{"compound": "rhombohedral MoS₂", "system": "+0.75% shear, axes [0001] and [11-20]", "method": "vdW-DF-cx", "remark": "doubtful: the differences between the cells may be largely numerical noise or rounding", "m_h* (harmonic average over directions) [mₑ]": 0.681, "measured": "unstrained MoS2 (2H, P63/mmc): hole mass 0.8 m_e (in the basal plane, 20 K, ARPES)"}
{"compound": "rock-salt LaS", "space_group": "Fm-3m", "method": "DFT-LDA", "cell volume per atom [A^3/atom]": 24.0, "measured": "volume 24.24 Å³/atom (diffraction)"}
{"compound": "MgZnPI", "system": "nanosheet, +3% in-plane uniaxial strain perpendicular to the shortest lattice vector, other dimensions fixed", "method": "HSE06@PBE", "calculated band gap [eV]": 1.83}
{"compound": "LaSc2S4I", "space_group": "P4/mmm", "method": "DFT (PBE)", "electron effective mass m* [mₑ]": 0.77}
{"compound": "Co₃NiCu₂", "space_group": "Cm", "system": "-2% uniaxial strain parallel to [010]", "method": "DFT (PBE)", "unit-cell edge length a [Å]": 13.13, "b lattice parameter [Å]": 2.454, "unit-cell edge length c [Å]": 4.390, "ρ_calc [g/cm3]": 8.983, "mean nearest-neighbour distance [Å]": 2.430, "smallest first-neighbour distance of cobalt [Å]": 2.407}
{"compound": "rutile GeO2", "space_group": "P42/mnm", "system": "+2.4% biaxial strain in the (001) plane", "method": "rigid-ion Morse (force field)", "cell volume per atom [A^3/atom]": 9.7, "measured": "unstrained GeO2 (P42/mnm): volume 9.20 Å³/atom (diffraction)"}
{"compound": "hexagonal close-packed Cs", "method": "PBE+D4", "DOS near E_F (about ±0.2 eV) [states/eV per atom]": 1.249, "Fermi velocity averaged over the Fermi surface [10⁵ m/s]": 5.365}
{"compound": "Cu₂GaAlO₄", "space_group": "P-3m1", "method": "DFT (PBE)", "bulk modulus [GPa]": 159}
{"compound": "In₃Ga₂AlSb₆", "space_group": "Cm", "method": "DFT (PBE)", "remark": "doubtful: it includes the strain energy of another functional's geometry", "heat of formation [eV atom⁻¹]": -0.11}
{"compound": "Pb₂Ni₂Te₅", "space_group": "P-3m1", "method": "rVV10", "ρ_calc [g/cm3]": 7.896, "mean nearest-neighbour distance [Å]": 2.844, "unit-cell edge length a [Å]": 4.021, "unit-cell edge length c [Å]": 17.57, "average Ni-site bond length (6 nearest neighbors) [Å]": 2.670}
{"compound": "MoSnTe₄", "space_group": "P3m1", "method": "DFT-LDA", "DOS near E_F (about ±0.2 eV) [states/eV per atom]": 0.694}
{"compound": "Na₂TaNbO₆", "space_group": "P4/mmm", "method": "optB88-vdW", "cell volume per atom [A^3/atom]": 12.5}
{"compound": "B27 TiSi", "system": "+1% strain along the [010] axis, no transverse cell relaxation", "method": "DFT (PBEsol)", "calculated band gap [eV]": 0.00, "measured": "unstrained TiSi (Pnma): band gap 0 eV (metallic, no gap)"}
{"compound": "MnFeCoAl", "space_group": "F-43m", "method": "DFT (PBEsol)", "DOS near E_F (about ±0.2 eV) [states/eV per atom]": 1.015, "Fermi velocity averaged over the Fermi surface [10⁵ m/s]": 0.950, "spin polarization near E_F [%]": 96.42, "G_VRH [GPa]": 86.75, "Young's modulus E in the Hill approximation [GPa]": 229.5, "stiffness matrix element C11 [GPa]": 256.6}
{"compound": "LuYTa₂O₈", "space_group": "C2", "system": "lattice fixed to that of LaYTa₂O₈", "method": "SevenNet-l3i5 (machine-learned potential)", "bulk modulus [GPa]": 100}
{"compound": "ordered Hg₀.₂₅Zn₀.₇₅S", "space_group": "P-4m2", "system": "(001)-plane biaxial strain: +1.2%", "method": "r2SCAN meta-GGA", "strain energy E_s [meV per atom]": 1.437, "average in-plane stress (tensile positive) [GPa]": 0.900}